{"compound": "LaInSeS2(121) surface", "space_group": "No. 62", "method": "r2SCAN+rVV10", "surface energy [J/m2]": 0.7}
{"compound": "CoB2", "space_group": "P21/m", "method": "r²SCAN", "net magnetic moment [μB/atom]": 0.0}
{"compound": "LaYAl2O6", "space_group": "Pmn21", "system": "Si on Al's site", "method": "the study of a defect in HSE06 (with r2SCAN's lattice and size correction)", "dopant donor level below the conduction-band bottom, by HSE06 [eV]": 0.09, "defect's acceptor level by HSE06, above the valence-band top [eV]": 6.28, "defect's deepest level by HSE06, from the nearer band edge [eV]": 0.09}
{"compound": "NdThGeTaO8(001) surface", "space_group": "No. 82", "system": "against: SiC", "method": "band alignment (HSE06, as a correction to r2SCAN)", "remark": "4f levels left out", "barrier for electrons from cubic SiC by HSE06 [eV]": 2.14, "barrier for holes from cubic SiC by HSE06 [eV]": 1.53, "limiting barrier from cubic SiC by HSE06 at the most stable face [eV]": 1.53}
{"compound": "K2HfMo2O9", "space_group": "No. 84", "method": "r2SCAN+U+rVV10", "density [g/cm³]": 3.04, "energy above competing phases [meV/atom]": 125}
{"compound": "Nb2AuC(0001) surface", "space_group": "No. 194", "method": "r²SCAN", "remark": "on the Nb side of (0001), next to Nb", "barrier to splitting adsorbed H2O in r2SCAN [eV]": 0.34, "energy of H2O's fragments side by side in r2SCAN [eV]": -3.40, "transition-state energy for splitting H2O in r2SCAN [eV]": -0.42}
{"compound": "Al16AsP15", "space_group": "P2/m", "system": "neutral Al vacancy", "method": "r²SCAN", "change of the net moment by a vacancy [μB]": 0.99}
{"compound": "Be4PoTe3", "space_group": "No. 215", "method": "r2SCAN+rVV10", "density [g/cm³]": 5.66, "energy above competing phases [meV/atom]": 4, "cohesive energy [eV/atom]": 3.56}
{"compound": "VRu3Ir2", "space_group": "No. 63", "method": "r2SCAN, from the Fermi surface", "mean plasma frequency [eV]": 4.46}
{"compound": "ScTi8O6(001) surface", "space_group": "No. 10", "method": "r²SCAN", "surface energy [J/m2]": 1.6}
{"compound": "NaSrB2S4(112) surface", "space_group": "No. 140", "method": "r²SCAN", "remark": "perhaps lowered by a distortion", "surface energy [J/m2]": 0.0}
{"compound": "Li2Mg22N7F25", "space_group": "No. 25", "method": "r2SCAN+rVV10", "bulk modulus [GPa]": 111}
{"compound": "SrScHf2N4", "space_group": "R-3m", "system": "(0001) surface", "method": "GGA-PBEsol", "surface energy [J/m2]": 1.3}
{"compound": "2H-MoS2", "space_group": "P63/mmc", "system": "(0001) surface", "method": "r2SCAN+rVV10", "ionization energy [eV]": 5.7, "measured": "MoS2 (2H monolayer, P63/mmc): ionisation energy = 6.02 eV (monolayer, UPS)"}
{"compound": "Ba3IrO6", "space_group": "No. 167", "method": "r²SCAN", "shear modulus [GPa]": 33, "Young's modulus [GPa]": 88}
{"compound": "InHf29N40", "space_group": "No. 12", "method": "r²SCAN", "bulk modulus [GPa]": 203}